1. monoclinic HfGeSi2O8 in Pm, +3% biaxial strain in the (010) plane: optB86b-vdW direction-averaged hole mass mh (harmonic mean) 1.806 mₑ
2. tetragonal Ta3NbS10 in P4mm, at 2 GPa: PBEsol electronic density of states near the Fermi level (within about 0.4 eV) 0.438 states/eV per atom
3. monoclinic Mo2S3Se in C2/m: PBE+D3(BJ) (remark: doubtful) me* 0.58 mₑ
4. rhombohedral LiCa3MgB3N6 in R-3m, +3.6% biaxial strain in the (0001) plane: PBEsol static dielectric constant 25
5. orthorhombic HfZr3O8 in Amm2, +1.5% uniaxial strain along [100]: PBE (remark: doubtful) direction-averaged hole mass mh (harmonic mean) 1.199 mₑ
6. Ti8N5 in P-4m2, -0.75% biaxial strain in the (100) plane: r2SCAN volume 12 Å³/atom
7. wurtzite InSb in P63mc: MS2 (remark: doubtful: the gap is so narrow that the bands may be crossed or inverted) calculated smallest direct gap 0.066 eV [experiment: InSb (cubic, F-43m): band gap 0.18 eV (300 K)]
8. trigonal LuF3 in P-3m1: PBE+D3 mean high-frequency relative permittivity 2.372, long-wavelength refractive index n∞ averaged over polarisation directions 1.540, refractive index difference ne − no 0.000 [experiment: LuF3 (Pnma): electronic permittivity 2.367 (along b, 295 K, polarized infrared reflectance), refractive index 1.525 (at 589 nm, only one index listed)]
9. simple cubic Bi in Pm-3m: SCAN calculated band-gap energy 0.0 eV [experiment: Bi (phase not stated): band gap 0.8 eV (monolayer, planar honeycomb bonded to SiC(0001), topologically nontrivial gap)]
10. orthorhombic HfTi3O8 in C222, +4.5% biaxial strain in the (010) plane, other dimensions held: PBEsol mean biaxial stress (tension positive) 17.26 GPa
11. Zn2SeTe in P3m1: PBEsol (remark: without LO-TO splitting) highest Γ-point phonon frequency 211 cm^-1
12. In2Ga5P2Sb5 in Cm: PET-OMat-S (machine-learned potential) volume 29 Å³/atom